Task: estimate the r2SCAN result for NbNi2Fe in P4/mmm.
Answer: net moment 0.54 μB per atom

Q: What does MACE-MPA-0 (machine-learned potential) give for La4Bi3Te in P2/c (+1% biaxial strain in the (100) plane, other dimensions held)?
A: The energy relative to the unstrained cell is 2.469 meV/atom and the mean in-plane stress, positive in tension is 1.069 GPa.

Q: What does r2SCAN give for intermetallic LaY2Ni4Zn2 in C2/m, monoclinic?
A: The lattice constant a is 9.731 Å, the lattice constant b is 4.144 Å, the lattice constant c is 8.165 Å, the density is 6.944 g/cm³, the mean distance to the nearest neighbour is 2.565 Å and the β of the conventional cell is 97.70 °.

Q: What does PBEsol give for the calcium gallium niobium oxide Ca2GaNbO6 in I4/m, tetragonal (remark: doubtful: two programs disagree under PBEsol)?
A: The hole mass (harmonic mean over directions) is 2.134 m_e.

Task: estimate the PBEsol result for ZnMg2S2Se in C2, monoclinic.
Answer: hole mass (harmonic mean over directions) 0.426 m_e, shear modulus (Hill average) 39.82 GPa, Young's modulus (Hill average) 100.8 GPa, Poisson's ratio (Hill average) 0.265 and longitudinal speed of sound in a polycrystal 5.696 km/s

Q: What does PBEsol give for intermetallic DyCu2Pb2 in I4/mmm, tetragonal?
A: The density is 10.64 g/cm³, the mean distance to the nearest neighbour is 2.769 Å, the lattice constant a is 4.362 Å, the lattice constant c is 11.54 Å and the mean distance from the Pb site to its 5 nearest neighbours is 2.669 Å.

Q: What does HISS give for SrPbPCl in Pmm2, orthorhombic?
A: The theoretical band gap is 1.08 eV.

When CrAu4 (Au4X structure, I4/m) is measured, the ordered moment is 3.2 μB (for Cr, literature magnetic measurement).
Task: estimate the LDA (VWN) result for CrAu4 in I4/m (spins up-up-down).
Answer: density of states within about 0.4 eV of the Fermi level 0.532 states/eV per atom, spin polarisation near the Fermi level 11.78 %, largest spin moment on one atom 3.438 μB and energy relative to the parallel start -17.85 meV per Cr atom